Computed values

In the lab, Li2CO3 (C2/c) shows a volume of 9.73 Å³/atom (diffraction). zabuyelite (Li₂CO₃) was studied in AM05, where its mean atomic volume equals 10 A^3/atom. Measurements on Ag8SnSe6 (Pmn21) find a volume of 22.80 Å³/atom (diffraction). Within GGA-PBE, Ag8SnSe6 [Pmn21] (remark: it relaxed far from the starting structure) is found to have a mean atomic volume of 24 A^3/atom. As measured, Co (P63/mmc) has a volume of 11.08 Å³/atom (diffraction). hcp Co was studied in r²SCAN, where its mean atomic volume equals 11 A^3/atom. Experimentally, Lu2O3 (Ia-3) has a volume of 14.04 Å³/atom (diffraction). Within optB86b-vdW, cubic Lu₂O₃ is found to have a mean atomic volume of 14 A^3/atom. Experimentally, IrGe (Pnma) has a volume of 15.37 Å³/atom (diffraction). orthorhombic IrGe [Pnma] was studied in r²SCAN0, where its mean atomic volume equals 15 A^3/atom. In the lab, ErAu (Pm-3m) shows a volume of 21.94 Å³/atom (diffraction). Within revTPSS, CsCl-type ErAu is found to have a mean atomic volume of 22 A^3/atom. As measured, CoO (Fm-3m) has a volume of 9.65 Å³/atom (diffraction). Within PBE+D3, rock salt CoO [Fm-3m] (remark: D3 may have made this false) is found to have a mean atomic volume of 10 A^3/atom. rock salt HfC [Fm-3m] was studied in r²SCAN+D3, where its mean atomic volume equals 12 A^3/atom. In experiments on VPt2 (Immm), the volume is 14.39 Å³/atom (diffraction). Within HSE06+D3, MoPt2-type VPt2 [Immm] is found to have a mean atomic volume of 14 A^3/atom. In experiments on EuTiO3 (Pm-3m), the volume is 11.91 Å³/atom (diffraction). Within RPBE, perovskite EuTiO₃ [Pm-3m] is found to have a mean atomic volume of 12 A^3/atom. Within PBE0, skutterudite CeFe₄P₁₂ is found to have a mean atomic volume of 14 A^3/atom. LuSi [Cmcm] was studied in RPBE, where its mean atomic volume equals 21 A^3/atom. cubic YbB₆ [Pm-3m] was studied in revPBE, where its mean atomic volume equals 10 A^3/atom. Experiment gives LaInO3 (Pnma) a volume of 13.97 Å³/atom (295 K, diffraction). Within r²SCANh, orthorhombic perovskite LaInO₃ is found to have a mean atomic volume of 14 A^3/atom. Within HSE, CdCl2-type NiI₂ [R-3m] is found to have a mean atomic volume of 34 A^3/atom. In the lab, SnTe (Fm-3m) shows a volume of 31.11 Å³/atom (diffraction). Within MACE-MPA-0 (a learned potential that was trained on PBE), at its own relaxed structure and not DFT's, rock salt SnTe is found to have a mean atomic volume of 33 A^3/atom. Within r²SCANh, layered LiVO2 [R-3m] is found to have a mean atomic volume of 9 A^3/atom. When CuF2 (P21/c) is measured, the volume is 11.45 Å³/atom (diffraction). monoclinic CuF₂ was studied in B3LYP, where its mean atomic volume equals 12 A^3/atom. Experiment gives BaNd2Ti3O10 (P21/m) a volume of 12.99 Å³/atom (diffraction). monoclinic BaNd₂Ti₃O₁₀ [P2₁/m] was studied in r²SCAN+D4 (remark: it relaxed far from the starting structure), where its mean atomic volume equals 13 A^3/atom. Measurements on NaIO4 (I41/a) find a volume of 14.18 Å³/atom (diffraction). scheelite-type NaIO₄ was studied in r²SCAN+rVV10, where its mean atomic volume equals 14 A^3/atom. Experimentally, Yb2Ni12P7 (P-6) has a volume of 12.36 Å³/atom (diffraction). Within rVV10, Yb2Ni12P7 [P-6] is found to have a mean atomic volume of 13 A^3/atom. Within rev-vdW-DF2, CeNi2Al3 [P6/mmm] is found to have a mean atomic volume of 16 A^3/atom. Measurements on TiSe2 (P-3m1) find a volume of 21.80 Å³/atom (diffraction). Within HSE, 1T-TiSe₂ [P-3m1] is found to have a mean atomic volume of 24 A^3/atom. Measurements on OsB2 (Pmmn) find a volume of 9.18 Å³/atom (diffraction). orthorhombic OsB₂ [Pmmn] was studied in optB88-vdW, where its mean atomic volume equals 9 A^3/atom.